Simulation summary

hexagonal intermetallic HfAuAl (P-6m2, hexagonal) was studied in GAM, where its lowest optical phonon at the zone centre (negative if imaginary) equals 82.08 cm⁻¹.

monoclinic Cd3ZnMg2Se3Te3 (Cm, monoclinic) was studied in r²SCAN, where its volume equals 30.1 Å³ per atom.

tetragonal La2O2Te (I4/mmm, tetragonal) (uniaxial [110] strain of +2.25%, laterally clamped) was studied in r²SCAN, where its energy relative to the unstrained cell equals 4.844 meV/atom and its uniaxial stress, positive in tension equals 3.189 GPa.

Within PBEsol, triclinic Ga2ZnSe2Te2 (P1, triclinic) (remark: doubtful) is found to have a mean electronic relative permittivity of 9.639 and a long-wavelength refractive index (mean over directions) of 3.105.

Zr4PbGe (Imma) was studied in HSE06, where its theoretical band gap equals 0.00 eV.

Within LDA, cubic CaF2 (calcium fluoride) (Fm-3m, cubic) is found to have a theoretical smallest direct gap of 7.283 eV. Experiment gives CaF2 (Fm-3m) a smallest direct gap of 12.1 eV (far-UV reflectance).

rhombohedral Pb2SnBr6 (lead tin bromide) (R-3m, rhombohedral) (4 GPa) was studied in r²SCAN+rVV10, where its volume equals 30.0 Å³ per atom.

Within r²SCAN, L12 InNi3 (+1% strain applied along the [110] axis) is found to have a density of 9.509 g/cm³, a mean distance to the nearest neighbour of 2.614 Å, a shortest distance from Ni to its first shell of neighbours of 2.614 Å, a longest distance from Ni to its first shell of neighbours of 2.642 Å and a mean transverse strain of -0.302 %.

tetragonal VTa2C2Si (I4mm, tetragonal) was studied in r²SCAN, where its volume equals 13.2 Å³ per atom.

Within PET-MAD-S 1.6 (machine-learned potential), orthorhombic CuBiS2 (copper bismuth sulfide) (Pnma, orthorhombic) (4.5 GPa) is found to have a mean lattice thermal conductivity at 300 K of 2.884 W/(m K) and a mean lattice thermal conductivity at 300 K with a single isotope of each element of 2.892 W/(m K). As measured, CuBiS2 (Pnma) at ambient pressure has a thermal conductivity of 0.5 W/(m K) (300 K).

KRbAg2ZrTe4 (P2) was studied in SevenNet-l3i5 (machine-learned potential), where its shear modulus (Hill average) equals 4.72 GPa, its Young's modulus (Hill average) equals 12.85 GPa, its Poisson's ratio (Hill average) equals 0.361, its longitudinal speed of sound in a polycrystal equals 2.126 km/s, its transverse speed of sound in a polycrystal equals 0.992 km/s and its elastic Debye temperature equals 100.5 K.

Cu2SiS2Se (Imm2) was studied in HSE06, where its theoretical band gap equals 1.29 eV.

orthorhombic Ta2O5 (tantalum oxide) (Cmmm, orthorhombic) (+2% (001) biaxial strain, out-of-plane dimension fixed) was studied in LDA, where its energy relative to the unstrained cell equals 19.96 meV/atom and its mean in-plane stress, positive in tension equals 11.24 GPa.

Within HSE06+D3(BJ), monoclinic ScSb2Se2S2Br (C2/m, monoclinic) (+1% strain applied along the [010] axis) is found to have a theoretical band gap of 1.78 eV.

tetragonal Be2CuGaSe4 (beryllium copper gallium selenide) (I-42m, tetragonal) was studied in revTPSS, where its volume equals 19.4 Å³ per atom.

pyrite-type SiP2 was studied in r²SCAN+D3(BJ)-ATM+SOC, where its density of states within about 0.4 eV of the Fermi level equals 0.103 states/eV per atom.

AlB4P4Sb (I-4) was studied in PET-OMat-S (machine-learned potential), where its shear modulus (Hill average) equals 94.13 GPa, its Young's modulus (Hill average) equals 224.5 GPa, its elastic constant C11 equals 232.6 GPa, its elastic constant C12 equals 55.40 GPa, its elastic constant C13 equals 73.43 GPa and its elastic constant C33 equals 225.9 GPa.

Within TASK, monoclinic SrSnTe2 (strontium tin telluride) (Cm, monoclinic) is found to have a hole mass (harmonic mean over directions) of 0.182 m_e.

Within PBEsol, tetragonal Be2CuScTe4 (beryllium copper scandium telluride) (I-42m, tetragonal) is found to have a mean electron mass of 0.75 electron masses.

Within TASK, γ-TeO2 is found to have a theoretical smallest direct gap of 4.378 eV. As measured, TeO2 (alpha-TeO2 (paratellurite), P41212) has a smallest direct gap of 3.79 eV (powder, diffuse reflectance spectroscopy).

monoclinic TiLi2RbCsSe4 (P2, monoclinic) was studied in HSE06, where its volume equals 30.2 Å³ per atom.

monoclinic KCs2H6N3 (Cm, monoclinic) was studied in PBEsol, where its mean electron mass equals 0.40 electron masses.

Within DD-RSH-CAM, tetragonal PtRb2F4Cl2 (I4/mmm, tetragonal) is found to have a theoretical smallest direct gap of 6.016 eV.

monoclinic SnSrP2O8 (C2/m, monoclinic) was studied in r²SCAN+D3(BJ)-ATM (remark: doubtful), where its hole mass (harmonic mean over directions) equals 2.067 m_e.

tetragonal intermetallic MgTiPt2 (P4/mmm, tetragonal) was studied in PBEsol (remark: doubtful), where its mean Fermi velocity equals 4.094 10⁵ m/s.

hexagonal close-packed Mg (-2.4% strain applied along the [11-20] axis) was studied in r²SCAN, where its density of states within about 0.2 eV of the Fermi level equals 0.362 states/eV per atom, its mean Fermi velocity equals 9.360 10⁵ m/s, its Drude plasma energy (mean over directions) equals 7.327 eV, its resistivity times mean free path, ρλ (mean over directions) equals 10.69 10⁻¹⁶ Ω m², its energy relative to the unstrained cell equals 2.623 meV/atom and its uniaxial stress, positive in tension equals -1.518 GPa.

Within rev-vdW-DF2, orthorhombic Ag2GeTe2S (Cmc2_1, orthorhombic) is found to have a lowest optical phonon at the zone centre (negative if imaginary) of 18.40 cm⁻¹.

chalcostibite CuSbS2 was studied in HSE06+D3(BJ), where its lowest optical phonon at the zone centre (negative if imaginary) equals 29.05 cm⁻¹.

Within r²SCAN, monoclinic PbC2N2S2 (C2/c, monoclinic) is found to have a volume of 19.0 Å³ per atom. Experiment gives PbC2N2S2 (C2/c) a volume of 18.62 Å³/atom (diffraction).

Within HSE06, orthorhombic intermetallic Zr2Zn3Ga (Pmm2, orthorhombic) (remark: doubtful: it includes the strain energy of another functional's geometry) is found to have an energy of formation of -0.43 eV per atom.

Mg2NaAlTe4 (I-42m) (on the lattice of Mg2AgAlTe4) was studied in PBEsol, where its theoretical band gap equals 2.53 eV.

Within optB86b-vdW, hexagonal WTi4C5 (tungsten titanium carbide) (P-6m2, hexagonal) is found to have a density of states within about 0.2 eV of the Fermi level of 0.451 states/eV per atom.